First-principles data

Calculations on Sn4GeS4Se6 [P3m1, no. 156] (ε_[0001] = +1.2%, uniaxial) with HSE06+D3 yield an a-axis lattice constant of 3.699 angstrom, a cell length c of 31.45 angstrom, a mass density of 5.122 g/cc, an average nearest-neighbor distance ⟨dNN⟩ of 2.602 angstrom, a minimum first-shell distance around Se of 2.570 angstrom and a largest Se–ligand distance in the first coordination shell of 2.670 angstrom. Calculations on La2LuScGa4 [P4/mmm, no. 123] with PET-OMAD-S (machine-learned potential) yield an arithmetic mean of the Voigt and Reuss shear moduli of 16.43 GPa, an E_VRH of 45.51 GPa, an elastic constant C11 of 110.7 GPa, an elastic constant C12 of 21.20 GPa, an elastic constant C13 of 61.36 GPa and an elastic constant C33 of 87.79 GPa. Calculations on Pt10PbGe [Pmmm, no. 47] (constrained to the Pt10SnPb lattice) with DFT-r2SCAN yield a near-Fermi-level density of states (DOS, window half-width ≈ 0.4 eV) of 0.798 states/eV per atom, an arithmetic mean of the Voigt and Reuss shear moduli of 34.37 GPa, an E_VRH of 97.40 GPa, a VRH Poisson's ratio of 0.417, a polycrystalline P-wave velocity of 3.560 km s⁻¹ and an isotropic aggregate VS of 1.345 km s⁻¹. In experiments on unstrained CuGaO2 (Pna21), the volume is 11.90 Å³/atom (293 K, diffraction). Calculations on wurtzite-derived beta-CuGaO2 (-0.8% equibiaxial strain in (010)) with DFT-PBEsol yield a mean atomic volume of 11.6 Å³/atom. With DFT-r2SCAN, we obtain for WMo5N3 [P3m1] (+1% biaxial strain in the (0001) plane) a strain perpendicular to the (0001) plane of -0.797 %. With DFT-PBEsol, we obtain for WMnFeGa [P-42m, no. 111] a mean atomic volume of 12.3 Å³/atom. Calculations on MgVO3 [Cmcm] (-3% biaxial strain in the (010) plane) with DFT-PBEsol yield a magnetic moment of 0.20 μB per atom. Calculations on LiLuNiSi [F-43m, no. 216] (constrained to the LiScNiSi lattice) with TASK yield a maximum local spin moment of 0.007 Bohr magnetons. Calculations on CaYCo2Al [Imm2] with DFT-r2SCAN yield an E_form of -0.08 eV/atom. Calculations on C16H48Ge4In2P2 [P-1, no. 2] with DD-r²SCANH yield a calculated band-gap energy of 6.42 eV. Calculations on NaTi2O4 [Fd-3m, no. 227] with DFT-r2SCAN yield an E_form of -3.04 eV/atom. Calculations on NaAlTe2 [I-42d, no. 122] with DFT-r2SCAN yield an elastic constant C13 of 21.88 GPa, an elastic constant C33 of 21.11 GPa, an elastic constant C44 of 13.88 GPa, a VRH Poisson's ratio of 0.353, a polycrystalline P-wave velocity of 3.048 km s⁻¹ and an isotropic aggregate VS of 1.453 km s⁻¹.